Calculated properties

With r2SCAN+D3(BJ)-ATM, we obtain for Sr5ZnO6 in C2/m (remark: doubtful) a hole mass (harmonic mean over directions) of 0.955 m_e.
Calculations on Y2AlN3 in Immm (+2.4% isotropic strain within the (010) plane) with r2SCAN yield an energy relative to the unstrained cell of 16.09 meV/atom and a mean in-plane stress, positive in tension of 7.888 GPa.
With PBEsol, we obtain for Na2PbCdCl6 in R3 (+1% uniaxial deformation along [1-100]) a static dielectric constant of 10.4.
Calculations on InGaS2Se in Cmc21 (-1.5% uniaxial deformation along [010]) with LDA yield an energy relative to the unstrained cell of 0.604 meV/atom and a uniaxial stress, positive in tension of -0.606 GPa.
With PET-MAD-S 1.6 (machine-learned potential), we obtain for V2AgCu in P4mm (remark: without LO-TO splitting) a highest zone-center phonon of 307 cm⁻¹.
Calculations on CrMnCoSi in F-43m with PBEsol (remark: doubtful) yield a magnetic moment of 0.50 μB per atom.
With PBEsol, we obtain for CaOsRuO6 in P312 (remark: doubtful: the cells may be in different spin or electronic states, so their differences needn't come from the stated change; without LO-TO splitting) a highest zone-center phonon of 635 cm⁻¹.
Calculations on Ba2CN2Br2 in C2/m (-0.5% biaxial strain in the (001) plane) with DD-RSH-CAM+SOC yield a calculated smallest direct gap of 6.627 eV.
With r2SCAN, we obtain for Ni2P in Fm-3m a volume of 11.7 Å³ per atom. In the lab, Ni2P (P-62m) shows a volume of 11.17 Å³/atom (diffraction).
With HSE06, we obtain for Al3PAsSb in Cm (pressurized to 0.5 GPa) a calculated smallest direct gap of 1.474 eV.
With LDA, we obtain for SrTa2O6 in P-31m (with the lattice vectors of BaTa2O6) a calculated smallest direct gap of 4.365 eV. As measured, unstrained SrTa2O6 (orthorhombic, Pnma) has a band gap of 4.4 eV.
With HSE06, we obtain for KAgTe in P4/nmm a calculated smallest direct gap of 1.589 eV.
With r2SCAN0, we obtain for RbKNaP in P63mc a calculated smallest direct gap of 1.732 eV.
Calculations on SrCuGe3 in I4mm with PBEsol yield a density of states within about 0.2 eV of the Fermi level of 0.236 states/eV per atom.
Calculations on NiPSe3 in C2/m with optB86b-vdW (remark: not the ground state) yield a density of states within about 0.2 eV of the Fermi level of 0.637 states/eV per atom, a spin polarisation near the Fermi level of 3.37 % and a largest spin moment on one atom of 0.892 μB.
Calculations on InAl2P3 in P3m1 (+0.5% isotropic strain within the (0001) plane) with HSE06+BSE yield a refractive index at 589 nm with excitons of 3.314.
With HSE06, we obtain for ilmenite-type MnGeO3 a calculated smallest direct gap of 3.734 eV and a largest spin moment on one atom of 4.357 μB. In experiments on it, the ordered moment is 4.6 μB (for Mn, 4.2 K, time-of-flight neutron powder diffraction).
Calculations on TiWN2 in Pmm2 with r2SCAN yield a bulk modulus of 348 GPa.
Calculations on GeCu2O4 in Fddd (+1% isotropic strain within the (110) plane) with r2SCAN+D3(BJ)-ATM yield a magnetic moment of 0.00 μB per atom.
Calculations on FrCuS in Cmcm with HSE06 yield a calculated smallest direct gap of 2.603 eV.
With PET-OMat-S+D3(BJ) (machine-learned potential), we obtain for Sc2Se3 in R-3m a volume of 23.5 Å³ per atom.
With r2SCAN, we obtain for RuGe in P6/mmm (with the lattice vectors of FeGe) a density of states within about 0.2 eV of the Fermi level of 0.641 states/eV per atom, a spin polarisation near the Fermi level of -30.73 % and a largest spin moment on one atom of 0.877 μB.
With PBEsol, we obtain for HgZn5S4Te2 in R3 a hole mass (harmonic mean over directions) of 0.262 m_e, a shear modulus (Hill average) of 26.58 GPa, a Young's modulus (Hill average) of 69.98 GPa, an elastic constant C11 of 101.3 GPa and an elastic constant C12 of 47.84 GPa.
With SevenNet-l3i5 (machine-learned potential), we obtain for LuSc2S4 in C2/m a shear modulus (Hill average) of 33.49 GPa, a Young's modulus (Hill average) of 84.26 GPa, a highest zone-centre vibration of the computed cell of 333.9 cm⁻¹, an energy of mixing from Sc3S4 and Lu3S4 in the C2/m structure of -0.430 meV/atom, a Poisson's ratio (Hill average) of 0.258 and a longitudinal speed of sound in a polycrystal of 4.846 km/s.
With PBEsol, we obtain for Ba3SrGa4Si4 in P-6m2 a density of states within about 0.4 eV of the Fermi level of 0.457 states/eV per atom, a shear modulus (Hill average) of 42.24 GPa, a Young's modulus (Hill average) of 101.0 GPa, an elastic constant C11 of 126.3 GPa, an elastic constant C12 of 32.46 GPa and an elastic constant C13 of 26.13 GPa.
Calculations on MgHg2WN4 in I-42m with PBEsol yield an elastic constant C11 of 158.7 GPa, an elastic constant C12 of 103.7 GPa, an elastic constant C13 of 106.7 GPa, an elastic constant C33 of 166.7 GPa and an elastic constant C44 of 14.26 GPa.
With r2SCAN, we obtain for In5P2As2Sb in R3m a lattice constant a of 4.322 Å, a lattice constant c of 53.10 Å, a density of 5.262 g/cm³ and a mean distance to the nearest neighbour of 2.615 Å.
With r2SCAN+D3(BJ), we obtain for PtTiNb2S8 in P3m1 a volume of 19.3 Å³ per atom.
With MACE-MPA-0+D3(BJ) (machine-learned potential), we obtain for wolframite-type ScNbO4 in P2/c (-2% uniaxial deformation along [001]) a volume of 11.7 Å³ per atom.
With PBEsol, we obtain for CsRbAl2S4 in C2 a longitudinal speed of sound in a polycrystal of 3.134 km/s, a transverse speed of sound in a polycrystal of 1.719 km/s and an elastic Debye temperature of 185.7 K.
Calculations on ScGa3N3As in P3m1 with SevenNet-l3i5 (machine-learned potential) yield a volume of 14.7 Å³ per atom.
Calculations on Cs2RbWO3F3 in R3 with r2SCAN (remark: doubtful: the cells may differ in a second way, such as a distortion that only some of them made, so their differences needn't come from the stated change) yield a mean electronic relative permittivity of 2.566.